DFT results

[DFT-HSE06] NaAuF4 (P4/mmm) (remark: doubtful: it includes the strain energy of another functional's geometry): formation energy per atom = -1.36 eV per atom
[r²SCAN+rVV10] orthorhombic RhCo₂Cu₂Al (Imm2): net spin moment = 0.69 μB per atom
[rev-vdW-DF2] monoclinic SO₃ (sulfur trioxide) (P2₁/c), +6.75% shear strain between [001] and [010]: energy at which optical absorption first reaches 10 per micrometre = 6.030 eV, reflectance R at λ = 589 nm = 7.941 %, optical constant n at 589 nm = 1.785, extinction coefficient κ (λ = 589 nm) = 0.000, optical constant n at 193 nm = 2.459, extinction coefficient κ (λ = 193 nm) = 0.273
[r²SCANh] rock-salt CdS (Fm-3m), at 5 GPa: calculated smallest valence-to-conduction band gap at the same k-point = 3.364 eV [observed: CdS (greenockite, P63mc) at ambient pressure: band gap = 2.4 eV]
[DFT-HSE06] CrBiS₄, two-dimensional structure (remark: doubtful: this k-mesh is coarse for a metal): electron work function = 6.81 eV
[DFT-PBEsol] orthorhombic potassium aluminate, +1.6% biaxial strain in the (001) plane (remark: doubtful): direction-averaged hole mass mh (harmonic mean) = 4.561 mₑ
[DFT-PBEsol] SnTe (I4/mmm): N(E) within ~0.2 eV of EF = 0.255 states/eV per atom, average band velocity magnitude at EF = 6.982 10⁵ m/s
[HSE06+D3(BJ)] IBrCl2 (P-1): lowest optical phonon frequency at Γ (imaginary shown as negative) = 47.19 cm-1
[HISS] tetragonal CeAu₂Si₂ (I4/mmm): N(E) within ~0.2 eV of EF = 0.803 states/eV per atom, spin polarization near the Fermi level = 75.28 %, maximum spin magnetic moment on a single atom = 0.984 μ_B [observed: ordered moment = 1.29 μB (for Ce, 5 K, ordered moment of the A-type antiferromagnet)]
[AM05] orthorhombic Mn₂AlGaGe₂ (Imma), spins alternating (110) planes (remark: doubtful: it includes the strain energy of another functional's geometry): ΔE vs. FM start = 147.7 meV per Mn atom
[DFT-r2SCAN] rhombohedral Ba₂SrLu₄O₉ (R32), at 15 GPa: direction-averaged hole mass mh (harmonic mean) = 1.092 mₑ
[SevenNet-l3i5 (machine-learned potential)] tetragonal Ti₄Mn₃Pd (P4/mmm): Hill shear modulus = 44.36 GPa, Young's modulus E in the Hill approximation = 120.8 GPa, elastic stiffness constant C11 = 205.4 GPa, elastic stiffness constant C12 = 127.0 GPa, elastic stiffness constant C13 = 108.5 GPa, elastic stiffness constant C33 = 214.0 GPa
[LAK] PbAl2ZrO6 (R32): calculated smallest valence-to-conduction band gap at the same k-point = 3.204 eV
[DFT-HSE06] monoclinic AgGaSe₂O₈ (C2/m): length of lattice vector a = 8.295 Å, b = 5.396 Å, c = 7.592 Å, volumetric mass density = 4.531 g/cc, average nearest-neighbor distance = 1.719 Å, β (conventional cell) = 88.96 deg
[DFT-PBEsol] orthorhombic FeCo₂Zn₃ (Cmmm): N(E) within ~0.2 eV of EF = 1.056 states/eV per atom, spin polarization near the Fermi level = -71.72 %, maximum spin magnetic moment on a single atom = 2.455 μ_B
[DFT-r2SCAN] trigonal Na₂Ta₂Se₃S (P3m1) (remark: without LO-TO splitting): ω_max(Γ) = 365 cm-1